Computed values

We ran DFT (PBEsol) on tetragonal HfTa2Nb2N5 (hafnium tantalum niobium nitride) (I4mm) (+0.8% isotropic strain within the (001) plane) and found that its mean in-plane stress, positive in tension is 6.229 GPa.

When orthorhombic Sr2GaMnO5F (Pmmm) (+4.5% shear, axes [100] and [001]) is calculated with DFT (PBEsol) (remark: not the ground state; doubtful), the density of states within about 0.2 eV of the Fermi level is 0.092 states/eV per atom and the spin polarisation near the Fermi level is 83.95 %.

We ran DFT (r2SCAN) on tetragonal Au2Mn2AsSb (P4mm) and found that its magnetic moment is 0.03 μB/atom.

When PdAgCu2 (P4/mmm) is calculated with revPBE (remark: doubtful), the mean Fermi velocity is 8.373 10⁵ m/s.

In the lab, CsGeI3 (R3m) shows a band gap of 1.51 eV (20 K, band-edge photoluminescence peak). When CsGeI3 (R3m) is calculated with GW (G0W0@PBE), the calculated smallest direct gap is 1.558 eV.

When rhombohedral K2Mn3ZrF12 (potassium manganese zirconium fluoride) (R-3m) is calculated with PBE+U, the lattice constant a is 7.621 Å and the lattice constant c is 20.14 Å.

When monoclinic Pt4B3 (platinum boride) (C2/c) is calculated with DFT (PBEsol), the mean distance from the Pt site to its first shell of neighbours is 2.277 Å.

We ran DFT (PBE) on hexagonal Mg-Cd compound Mg3Cd (P63/mmc) (remark: doubtful: the k-mesh, or the interpolation on it, may be too coarse) and found that its density of states at the Fermi level is 0.393 states/eV per atom.

When monoclinic Zr2TaNbSi4 (zirconium tantalum niobium silicide) (P2/m) ((100)-plane biaxial strain: +2%, cell clamped out of plane) is calculated with PET-OMAD-S (machine-learned potential), the energy relative to the unstrained cell is 11.54 meV/atom and the mean in-plane stress, positive in tension is 5.134 GPa.

We ran PET-OMat-S (machine-learned potential) on cubic Ag-Zn compound AgZn (Pm-3m) (same cell size and shape as HfZn) (remark: without LO-TO splitting) and found that its highest zone-center phonon is 104 cm-1.

Experimentally, SnO2 (rutile, P42/mnm) has a band gap of 3.5 eV. We ran WC on SnO2 (Fd-3m) and found that its calculated band gap is 2.02 eV.

When trigonal WMoSe2Te2 (P3m1) (ε = -2.4% along [1-100], all other strain components zero) is calculated with PBE+D3(BJ), the mean distance to the nearest neighbour is 2.582 Å, the shortest distance from Te to its first shell of neighbours is 2.692 Å and the longest distance from Te to its first shell of neighbours is 2.714 Å.

We ran PET-MAD-S 1.6 (machine-learned potential) on orthorhombic GaAlNSb (Pmm2) and found that its lowest optical phonon at the zone centre (negative if imaginary) is 94.03 cm⁻¹.

When alpha-Ta5Si3 (I4/mcm) (input structure in space group I4/mcm) is calculated with DFT (r2SCAN) (remark: doubtful: it includes the strain energy of another functional's geometry), the energy relative to the Fmmm structure is 2.98 meV/atom.

When MoN (P63mc) is measured, the volume is 10.01 Å³/atom (diffraction). When δ-MoN (P63mc) is calculated with MACE-MPA-0 (machine-learned potential), the volume is 9.9 Å³/atom.

When cubic Li-Y-Al compound LiY2Al (Fm-3m) is calculated with DFT (PBE), the calculated band gap is 0.00 eV.

When monoclinic Ga-Al-Bi compound Ga5AlBi6 (Cm) is calculated with DFT (PBE), the volume is 33.5 Å³/atom.

We ran r2SCAN+rVV10 on trigonal MnFeTe2 (manganese iron telluride) (P-3m1) (+0.5% isotropic strain within the (0001) plane) and found that its magnetic moment is 1.26 μB/atom.

When trigonal Hf2NbN3 (hafnium niobium nitride) (P-3m1) is calculated with DFT (PBEsol) (remark: doubtful), the mean distance to the nearest neighbour is 2.222 Å and the mean distance from the Hf site to its 6 nearest neighbours is 2.235 Å.

When tetragonal V-Ni-Sn compound V4NiSn (P4/mcc) is calculated with DFT (PBE), the magnetic moment is 0.14 μB/atom.

We ran DFT (r2SCAN) on orthorhombic AuSn2Sb2 (gold tin antimonide) (C222) (ε = -2.25% along [100], all other strain components zero) and found that its mean distance to the nearest neighbour is 2.821 Å, its shortest distance from Sb to its first shell of neighbours is 2.820 Å and its longest distance from Sb to its first shell of neighbours is 3.068 Å.

In the lab, B (amorphous) shows a smallest direct gap of 1.38 eV (film, from spectral dependence of imaginary permittivity, optical constants). When α-rhombohedral B is calculated with HSE06+D3(BJ), the calculated smallest direct gap is 2.502 eV.

When orthorhombic ZrTiO4 (zirconium titanium oxide) (Pmn21) (-0.5% isotropic strain within the (001) plane) is calculated with DFT (PBE), the hole mass (harmonic mean over directions) is 2.147 m_e, the energy relative to the unstrained cell is 0.598 meV/atom and the mean in-plane stress, positive in tension is -1.428 GPa.

We ran PET-OMat-S+D3(BJ) (machine-learned potential) on MgGeN2 (R-3m) and found that its elastic constant C44 is 128.3 GPa, its Poisson's ratio (Hill average) is 0.165, its longitudinal speed of sound in a polycrystal is 8.369 km/s, its transverse speed of sound in a polycrystal is 5.301 km/s and its elastic Debye temperature is 822.2 K.